Calculated properties

## CaZnHf2N4 in Cm
r²SCAN results
net moment: 0.00 μB/atom

## Fe4LuB in #191
r²SCAN results
density: 8.89 g/cm³
energy above competing phases: 34 meV/atom
cohesive energy: 5.05 eV/atom
states at Fermi level: 0.36 per eV per atom

## Al2Ge2O7 in #10, (103) slab
r²SCAN results
ionization energy: 8.11 eV

## FeO2 in #122
r²SCAN+U results
volume: 14.7 Å³/atom
experiment: FeO2 (P1): volume 14.21 Å³/atom (diffraction)

## Al5V2C5 in #194, u: 4.4, j: 0.49, double counting: fixed, bands: r2scan, kelvin: 600
r²SCAN+DMFT at 600 K with U = 4.4 eV, J = 0.49 eV and a fixed double counting results
magnetic ions' share of the states at the poorer edge of the gap by DMFT, taken as 0 if there is no gap or a wide band sets it: 0.00 %

## WSc in #129
r²SCAN results
remark: the magnetic order is undecided
largest atomic moment: 0.57 μB
magnetisation: 0.16 T
size of the spin polarisation at Fermi level: 3 %
lead of parallel spins over the best other order: 0.0 meV per magnetic atom

## GaV2Nb in #131, (212) slab
r²SCAN results
surface energy: 2.22 J/m2

## SrO2 in Immm
a fit to the RPA's screening (on r²SCAN's bands) results
inverse range of the screening: 1.41 Å⁻¹

## NbVSe6 in Pm, (102) surface
r²SCAN+rVV10 results
surface energy: 0.26 J/m2

## Na2Cd2OTe2 in C2/m
r²SCAN results
energy of formation: -0.92 eV/atom

## Ta3N2 in #162
r²SCAN results
volume: 12.2 Å³/atom

## HgY2S4 in #119
r²SCAN+rVV10 results
net moment: 0.00 μB/atom

## Bi3GaAg3Sc in #129
r²SCAN+rVV10 results
calculated band gap: 0.00 eV

## VLa2Te5 in #1
r²SCAN+rVV10 results
density: 6.69 g/cm³
energy above competing phases: 30 meV/atom
cohesive energy: 4.60 eV/atom
states at Fermi level: 0.17 per eV per atom

## NiCuSi2 in Immm
r²SCAN results
density: 5.89 g/cm³
energy above competing phases: 27 meV/atom
cohesive energy: 4.73 eV/atom
states at Fermi level: 0.23 per eV per atom

## nitronium nitrate (N2O5) in P63/mmc
r²SCAN+rVV10 results
volume: 11.3 Å³/atom
experiment: volume 11.89 Å³/atom (diffraction)